[rigid-ion Morse (force field)] Ca2SiO4 [Fddd]: bulk modulus B0 = 101 GPa; vs experiment: Ca2SiO4 (P21/c): bulk modulus = 103 GPa (powder)
[PET-MAD-S 1.6 (machine-learned potential)] Zn₄BeS₄Te [R3m]: bulk modulus B0 = 71 GPa
[MACE-MPA-0 (machine-learned potential)] Hf₂CSe [R3m]: bulk modulus B0 = 170 GPa
[HSE06] ZnRh₂Ta [I4/mmm]: bulk modulus B0 = 240 GPa
[MACE-MPA-0 (machine-learned potential)] Al₈CoTi₂ [P4/mmm]: bulk modulus B0 = 116 GPa
[PBEsol] AlRhRuNb [P4mm]: bulk modulus B0 = 228 GPa
[r²SCAN] CuMo₃ [Pm3̄n]: bulk modulus B0 = 251 GPa
[PBEsol] InAlSi₂O₇ [C2]: bulk modulus B0 = 173 GPa
[PBEsol] Zn₅MgSe₆ [P3m1]: bulk modulus B0 = 61 GPa
[MACE-MPA-0 (machine-learned potential)] Al4PN2Sb [P-4m2]: bulk modulus B0 = 116 GPa
[r²SCAN] tristrontium diarsenide [P3̄m1] (remark: doubtful: it relaxed to a cell whose proportions differ from the given one's by over 8%): bulk modulus B0 = 25 GPa
[PET-MAD-S 1.6 (machine-learned potential)] GaNb₄C₂P [P6̄m2]: bulk modulus B0 = 189 GPa
[SevenNet-l3i5+D3(BJ) (machine-learned potential)] Na2AgF3 [Immm]: bulk modulus B0 = 53 GPa
[PET-MAD-S 1.6 (machine-learned potential)] TiScMg [I4mm]: bulk modulus B0 = 57 GPa
[r²SCAN] Pt₃NiSc₄Sb₄ [P4̄3m]: bulk modulus B0 = 120 GPa
[PET-OMAD-S (machine-learned potential)] SnBeSb₂ [I4̄2d]: bulk modulus B0 = 50 GPa
[PBEsol] ThNa₂K₂S₄ [C2/m]: bulk modulus B0 = 26 GPa
[SevenNet-0+D3(BJ) (machine-learned potential)] Al7GaC2O8 [Cm]: bulk modulus B0 = 130 GPa
[PBEsol] Sn₂Ge₄SeTe₅ [P3m1]: bulk modulus B0 = 43 GPa
[LDA] MgCaRb₂F₆ [Fm3̄m]: bulk modulus B0 = 76 GPa
[PBEsol] ullmannite-type BiIrTe: bulk modulus B0 = 126 GPa
[MACE-MPA-0 (machine-learned potential)] La₃C₂ [P3̄m1]: bulk modulus B0 = 43 GPa
[EAM (force field)] CuWTi₂ [P4/mmm] (remark: doubtful: it relaxed to a cell whose proportions differ from the given one's by over 8%): bulk modulus B0 = 159 GPa
[PET-OMat-S (machine-learned potential)] ZnAg₃La₂ [Cm]: bulk modulus B0 = 53 GPa
[PET-OMat-S (machine-learned potential)] CaCu2Sn [P4/mmm]: bulk modulus B0 = 58 GPa
[PBEsol] zinc-blende cadmium(II) sulfide [F4̄3m]: bulk modulus B0 = 62 GPa; vs experiment: CdS (hexagonal, P63mc): bulk modulus = 59 GPa (293 K, polycrystal average from single-crystal data)
[HSE06] BiSnIn₂Pd [P3m1]: bulk modulus B0 = 55 GPa
[HSE06] MgSc2Au [Fm-3m]: bulk modulus B0 = 80 GPa
[EAM (force field)] Co₄NiTa [F4̄3m]: bulk modulus B0 = 178 GPa
[PBEsol] In₅GaAs₃Bi₃ [P3m1]: bulk modulus B0 = 44 GPa
[PBEsol] HfVGa [P4/nmm]: bulk modulus B0 = 153 GPa
[PBEsol] lanthanum orthovanadate [I4₁/a], initial space group C2/c: bulk modulus B0 = 136 GPa; vs experiment: LaVO4 (P21/c): bulk modulus = 106 GPa (equation of state)